| formula | space group | system | expt. | theory | remark | result |
|---|---|---|---|---|---|---|
| hexagonal GeO2 | - | selenium atom occupying an oxygen lattice site, 2.08% Se | undoped GeO2 (hexagonal, quartz type, P3121): band gap 6.6 eV | PBEsol | - | theoretical largest Eg near the Fermi energy 1.892 eV; theoretical energy gap between occupied and unoccupied states 1.892 eV |
| In2TeS | - | P substituting for S in a sheet, 1 in 9 | - | r2SCAN | doubtful | CBM depth below vacuum 5.5 eV |
| SiSe2 | P-4m2 | - | - | r2SCAN+D3(BJ) | doubtful: differences from other cells or methods may come from unequal k-meshes, smearings or other settings | electron band mass 1.06 m0 |
| (100)-oriented AlB2P2As surface | I-4m2, no. 119 | 6.9 Å film | - | MVS | - | E_vac − EF 5.0 eV |
| Si4CGe3 | Pmm2, no. 25 | phosphorus atom occupying a silicon lattice site (site 8 of 8), 6.25% P | - | r2SCAN | - | near-Fermi-level density of states (DOS, window half-width ≈ 0.4 eV) 0.115 states/eV per atom |
| CaMgSbI | R-3m, no. 166 | two-dimensional (2D) nanosheet, 1 layer | - | r2SCAN+D3(BJ)-ATM+SOC | - | valence band maximum below the vacuum level 5.2 eV |
| KCaBr3 | R-3, no. 148 | - | - | PET-OMat-S+D3(BJ) (machine-learned potential) | - | V/N 35 Å³/atom |
| CsRb2K2LiBi2 | R-3m, no. 166 | - | - | PBEsol | doubtful: the gap is so narrow that the bands may be inverted | electron band mass 0.09 m0 |
| SrCa2ZnN | Pmmm, no. 47 | carbon atom occupying a nitrogen lattice site, 1 in 6 | - | PBEsol | - | near-Fermi-level density of states (DOS, window half-width ≈ 0.4 eV) 0.755 states/eV per atom |
| VMoRu | P4/nmm | Cr substituting for V, 1 in 8 | - | r2SCAN+rVV10 | - | near-Fermi-level density of states (DOS, window half-width ≈ 0.4 eV) 0.738 states/eV per atom |
| CaZn | Cmcm, no. 63 | neutral missing zinc atom, 24-atom cell | - | PBEsol | - | near-Fermi-level density of states (DOS, window half-width ≈ 0.4 eV) 0.789 states/eV per atom |
| (100)-oriented LaPd4Sn2 surface | P42/mnm, no. 136 | 8.0 Å film | - | PBEsol | - | surface energy 1.1 J/m² |
| Mn2CoAl | F-43m, no. 216 | silver atom occupying a manganese lattice site (next to 4 Co and 4 Mn), 1 in 16 | - | r2SCAN | doubtful: the run may have ended in a false, metastable or unconverged electronic or spin state | cell parameter a 5.913 Å; average nearest-neighbor distance at the 8-coordinate dopant site 2.600 Å; relative change in volume per atom 0.241 % |
| Ca2CdO3 | Immm, no. 71 | - | - | HSE06 | - | V/N 13 Å³/atom |
| Ti5NbIr6 | Immm | neutral Ir vacancy (next to 5 Ir, 2 Nb and 6 Ti), 24-atom cell | - | PBEsol | - | near-Fermi-level density of states (DOS, window half-width ≈ 0.4 eV) 0.705 states/eV per atom |
| 2H-WTe2 | - | titanium atom occupying a tungsten lattice site, 5.56% Ti | WTe2 (Pmn21): band gap 0.07 eV (nanostructure, 1 layer, micro-focus laser ARPES at 30-40 K) | PBE0 | doubtful | theoretical largest Eg near the Fermi energy 0.972 eV; theoretical energy gap between occupied and unoccupied states 0.972 eV; total magnetization of the cell 2 μB |
| Sr2Bi2O2Te3 | C2/m | - | - | MACE-MPA-0 (machine-learned potential) | - | formation energy -1.5 eV/atom |
| (001)-oriented Ba3Pd4Zn4 surface | I-43m, no. 217 | 7.9 Å film | - | HSE06 | - | theoretical energy band gap 0.0 eV |
| orthorhombic PtSi | Pnma | Ga substituting for Si, 6.25% Ga | - | r2SCAN | - | cell parameter a 5.610 Å; unit-cell parameter b 3.611 Å; lattice parameter c 5.973 Å; average nearest-neighbor distance at the 8-coordinate dopant site 2.659 Å; relative change in volume per atom 0.188 % |
| InGa2Te4 | I-4, no. 82 | neutral missing tellurium atom, 35-atom cell, from the pure elements | - | PBEsol | - | defect formation enthalpy ΔHf -0.5 eV |
| (0001)-oriented Mg4In3 surface | P63/m, no. 176 | 5.3 Å film | - | HISS | - | near-Fermi-level density of states (DOS, window half-width ≈ 0.2 eV) 0.481 states/eV per atom |
| MgZn3Si2O8 | C2, no. 5 | neutral magnesium on the zinc site (site 1 of 2), 28-atom cell | - | r2SCANh | - | theoretical largest Eg near the Fermi energy 4.840 eV; theoretical energy gap between occupied and unoccupied states 4.840 eV |
| Ge2As2Te5 | P-3m1, no. 164 | molybdenum atom occupying a germanium lattice site, 1 in 8 | - | rVV10 | doubtful: the moment doesn't fit the electron count, so bands are partly filled on this k-mesh | theoretical energy gap between occupied and unoccupied states 0.000 eV |
| Cr2NiB2 | Immm, no. 71 | - | - | PBEsol | - | V/N 9 Å³/atom |
| (11-20)-oriented CaY3 surface | P-6m2, no. 187 | 7.2 Å film | - | LDA | doubtful: it includes the strain energy of another functional's geometry | surface energy 1.1 J/m² |
| (101)-oriented CoAuSn4 surface | P4/mmm, no. 123 | 14.8 Å film | - | r2SCAN | - | E_vac − EF 4.3 eV |
| NiAl5 | P-3m1, no. 164 | - | - | MACE-MPA-0 (machine-learned potential) | - | arithmetic mean of the Voigt and Reuss shear moduli 32.17 GPa; aggregate Young's modulus Y (VRH) 86.34 GPa; C11 128.0 GPa; C12 71.83 GPa; C13 68.05 GPa; C33 147.2 GPa |
| Ba4Sr4Ca5 | I4/m, no. 87 | - | - | PBEsol | - | near-Fermi-level density of states (DOS, window half-width ≈ 0.4 eV) 1.578 states/eV per atom; arithmetic mean of the Voigt and Reuss shear moduli 5.04 GPa; aggregate Young's modulus Y (VRH) 13.35 GPa; C11 15.45 GPa; C12 9.96 GPa; C13 12.24 GPa |
| Ba3AsPS8 | P3m1 | - | - | SG4 | doubtful: it includes the strain energy of another functional's geometry | formation energy -1.2 eV/atom |
| (110)-oriented Sc3Ru2Ir surface | P4/mmm, no. 123 | 9.0 Å film | - | r2SCAN | - | near-Fermi-level density of states (DOS, window half-width ≈ 0.2 eV) 0.726 states/eV per atom |
| (10-10)-oriented Mo2CoNi2Si4 surface | P-3m1, no. 164 | 6.5 Å film | - | HSE06 | - | E_vac − EF 4.7 eV |
| Mg2ZnSSe2 | Cmc21 | (100) surface, 6.2 Å film | - | PBEsol | - | surface energy 0.5 J/m² |